CsKTeF6 (P312), +3.6% shear strain between [0001] and [11-20] | HSE06 | computed E_gap: 5.38 eV
AlCoSrO6 (P-31c) | PET-OMat-S (machine-learned potential) (remark: without LO-TO splitting) | highest Γ-point phonon frequency: 602 1/cm
Al2La4O (I4/mmm), lattice fixed to that of La4In2O | HSE06 | elastic tensor component C33: 67.08 GPa | elastic tensor component C44: 22.20 GPa | Poisson's ratio from the Hill-averaged bulk and shear moduli: 0.251 | longitudinal sound velocity v_l (polycrystalline): 4.174 km s⁻¹ | aggregate shear-wave velocity V_S: 2.408 km s⁻¹ | elastic Debye temperature θ_D: 255.4 K
W2MoTa3C3 (P3m1) | MACE-MPA-0 (machine-learned potential) | shear modulus (VRH average): 121.4 GPa | Young's modulus (Voigt–Reuss–Hill average): 321.7 GPa | elastic tensor component C11: 492.8 GPa | elastic tensor component C12: 197.2 GPa | elastic tensor component C13: 214.7 GPa | elastic tensor component C33: 520.0 GPa
Ge3Bi2Se6 (R3m), at 1.5 GPa | rev-vdW-DF2 | cell volume per atom: 24.8 A^3/atom
NaH2I (P21/m) | LDA (remark: doubtful) | hole effective mass m_h* harmonically averaged over directions: 1.101 m0
Zr2K2O5 (C2/m) | r2SCAN | electron effective mass m*: 0.54 m0
Bi2MnSr (I-4m2), at 3 GPa | N12 | maximum atom-resolved spin moment: 3.309 μ_B [measured: Bi2MnSr (I4/mmm): ordered moment 3.75 μB (for Mn, at 10 K, by neutron diffraction, on a single crystal)]